Calculated properties

Within r²SCAN, CoGa₂ (space group P4/mmm) is found to have a bulk elastic modulus of 133 GPa.
Within r2SCAN+rVV10, Ba(H₂Se)(SeH)₂ (space group Pmc2₁) is found to have a ΔEf of -0.63 eV atom⁻¹.
Within HSE, Y₂(SeO₃)₂(SeO₄) (space group C2/c) is found to have a calculated band gap Eg of 5.70 eV.
Within r2SCAN+rVV10, the (110) surface of NaHoCl4 (space group P2/c) is found to have a surface energy of 0.29 J/m2.
Ni₇Pd₃ (space group C2/m) was studied in r²SCAN, where its ΔEf equals 0.04 eV atom⁻¹.
Within GW (G₀W₀@r2SCAN), InVO₄ (space group Cmcm) is found to have a calculated band gap Eg of 5.37 eV.
BaCaMgP₂ (space group Cmc2₁) was studied in r²SCAN, where its modulus of elasticity in shear equals 31 GPa and its E equals 77 GPa.
B1 ThC was studied in derived from the RPA on the volume (on r2SCAN's orbitals), where its RPA partial density of Th equals 9.97 g cm⁻³.
Within r²SCAN, Cr3Si-type Nb₃Rh is found to have a calculated density of 9.29 g cm⁻³, an energy relative to the most stable decomposition products of -28 meV atom⁻¹, an E_coh of 6.50 eV atom⁻¹ and a N(EF) of 0.56 per eV per atom.
Within GGA-PBEsol, GdHg3 (space group P63/mmc) (remark: the magnetic order is undecided) is found to have a largest site-resolved magnetic moment of 6.97 μ_B, a magnetization of 0.90 T, a Fermi-level spin polarization magnitude of 24 % and an energy advantage of parallel spin alignment over the best alternative arrangement of 1 meV per magnetic atom.
Mo₅Ge₃ (space group I4/mcm) was studied in the RPA on a reaction (on r2SCAN's orbitals), where its energy released on reaction with solid S (RPA) equals 1.36 eV per S atom.
RbScS₂ (space group R3̄m) was studied in r²SCAN, where its ΔEf equals -1.99 eV atom⁻¹.
Within r²SCAN, SrPd₂In (space group P6₃/mmc) is found to have a ΔEf of -0.70 eV atom⁻¹.
The (01-15) surface of Fe5Ge2 (space group R-3m) was studied in r2SCAN+rVV10, where its surface energy equals 1.87 J/m2.
LiScSn (space group P4/nmm) was studied in the RPA on a second structure type (on r2SCAN's orbitals), where its ΔE_RPA (half-Heusler) equals 138 meV atom⁻¹ and its absolute RPA energy difference from the half-Heusler structure equals 138 meV atom⁻¹.
Within r²SCAN, KNa₂FeO₃ (space group Pnma) is found to have a largest site-resolved magnetic moment of 3.50 μ_B, a magnetization of 0.00 T and an energy advantage of parallel spin alignment over the best alternative arrangement of -231 meV per magnetic atom.
Within r2SCAN+rVV10, LiCl (space group P6₃mc) is found to have a ΔEf of -2.11 eV atom⁻¹. In experiments on LiCl (phase not stated), the formation enthalpy is -97.6 kcal/mol (from solid metal and gaseous halogen).
Within r2SCAN+rVV10, the Li₂CdGeS₄(110) surface (space group Pmn2₁) is found to have a surface energy of 0.45 J/m2.
CaZn₂ (space group Imma) was studied in r²SCAN, where its calculated density equals 4.59 g cm⁻³, its energy relative to the most stable decomposition products equals -35 meV atom⁻¹, its E_coh equals 1.99 eV atom⁻¹ and its N(EF) equals 0.47 per eV per atom.
Within r²SCAN, AgAlSeS (space group Cc) is found to have a total magnetic moment per atom of 0.00 Bohr magnetons per atom.
Th₃AuC (space group Cmcm) was studied in PBEsol+DMFT at 600 K with a fixed double counting, paramagnetic, where its gap in the paramagnetic DMFT spectral function equals 0.0 eV, its correlation-induced mass enhancement calculated with DMFT equals 1.00, its linear specific-heat coefficient γ (DMFT, per f.u.) equals 9.4 mJ/(mol K²), its maximum DMFT instantaneous local moment √⟨m_z²⟩ equals 0.64 μ_B and its maximum persistent local magnetic moment along one axis in the paramagnetic state (DMFT) equals 0.00 μ_B.
ordered Cd₀.₈Zn₀.₂Te (space group I4̄) was studied in r2SCAN+rVV10, where its calculated smallest direct gap equals 1.28 eV. Experiment gives Cd0.8Zn0.2Te (alloy, F-43m) an optical gap of 1.57 eV (300 K, transmission cut-on energy, optical transmission).
Within r²SCAN, the Ba₃MoO₆(001) surface (space group P2₁/c) is found to have a surface energy of 0.62 J/m2.
FeS2Cl5 (space group P1) was studied in r²SCAN, where its calculated band gap Eg equals 1.89 eV.
ordered Mg₀.₅Cd₀.₅Te₀.₇₅Se₀.₂₅ (space group Cm) was studied in r2SCAN+rVV10, where its ΔEf equals -0.85 eV atom⁻¹.
Within HSE, orthorhombic MgGeN₂ is found to have a calculated smallest direct gap of 4.11 eV and a calculated band gap including spin-orbit coupling of 4.11 eV. When MgGeN2 (Pna21) is measured, the band gap is 4.28 eV (film, optical transmittance).
Within r²SCAN, AgCuGa₂O₄ (space group P6̄m2) is found to have a total magnetic moment per atom of 0.00 Bohr magnetons per atom.
Within r²SCAN, cubic CoZrF₆ (space group Fm3̄m) is found to have a volume of 16.4 Å3/atom. In the lab, it shows a volume of 15.93 Å³/atom (diffraction).
Within derived from the RPA on formation and cohesion (on r2SCAN's orbitals), ilmenite CdSnO₃ is found to have a RPA-calculated energy of formation per atom of oxygen of -2.84 eV.
the C₃N₃Cl₃(101̄) surface (space group C2/c) was studied in r2SCAN+D4, where its surface energy equals 0.11 J/m2.
Within AMSET (on r2SCAN's bands), InAsSe (space group Pnma) is found to have an electron mobility μn in the solar cell of 274.5 cm²/Vs and a μh in the photovoltaic cell of 61.7 cm²/Vs.
Na5Ni9O16 (space group P2/m) was studied in r²SCAN, where its calculated density equals 5.01 g cm⁻³, its energy relative to the most stable decomposition products equals 29 meV atom⁻¹, its E_coh equals 4.37 eV atom⁻¹ and its N(EF) equals 0.12 per eV per atom.